DFT results

[PBE] ordered Si₀.₅Ge₀.₅ (space group R3̄m): C33 = 162.6 GPa, C44 = 50.23 GPa
[LDA] wurtzite CdS (space group P63mc): volume per atom = 24.1 Å³ per atom [experiment: volume = 25.12 Å³/atom (diffraction)]
[r²SCAN] tantalum tungsten nitride TaW₂N₃ (space group I4/mmm): volume per atom = 10.8 Å³ per atom
[MACE-MPA-0 (machine-learned potential)] nickel aluminum antimonide Ni₂AlSb (space group P4mm), biaxially strained by +3% in the (100) plane, cell otherwise fixed: energy relative to the unstrained structure = 16.58 meV/atom, average in-plane stress (σxx + σyy)/2 (tensile > 0) = 5.554 GPa
[HSE06] AlB₃N₄ (space group P3m1), (112̄0) biaxial strain, ε = -2%: calculated minimum direct energy gap = 6.520 eV
[LDA (VWN)] molybdenum iron boride MoFe₂B₄ (space group Immm), uniaxial [001] strain of +1.5%, laterally clamped: calculated bandgap energy = 0.00 eV
[PET-OMat-S (machine-learned potential)] MgSnO2 (space group Imma): volume per atom = 17.5 Å³ per atom
[PBE] InSbTe₄ (space group Cmmm): calculated bandgap energy = 0.00 eV
[PET-OMat-S (machine-learned potential)] alpha-Si3N4 (space group P31c): volume per atom = 10.7 Å³ per atom [experiment: volume = 10.49 Å³/atom (diffraction)]
[EAM (force field)] Fe-Co-Ni compound Fe₁₄CoNi (space group Cmmm), (001) biaxial strain, ε = -1%: energy relative to the unstrained structure = 2.517 meV/atom, average in-plane stress (σxx + σyy)/2 (tensile > 0) = -3.531 GPa
[PBEsol] ordered WGe₀.₅Si₀.₅O₄ (space group Cmmm), cell parameters taken from Hf₂GeSiO₈: average nearest-neighbour interatomic distance = 1.861 Å, mean distance between the tungsten site and the 6 closest atoms = 2.048 Å
[PBEsol] strontium tin titanium oxide Sr₂SnTiO₆ (space group P4/mmm), relaxed from P4/mmm: unit cell dimension a = 3.989 Å, length of lattice vector c = 7.943 Å, density ρ = 5.752 g/cm^3, average nearest-neighbour interatomic distance = 2.123 Å, smallest separation between any tin atom and another atom = 1.994 Å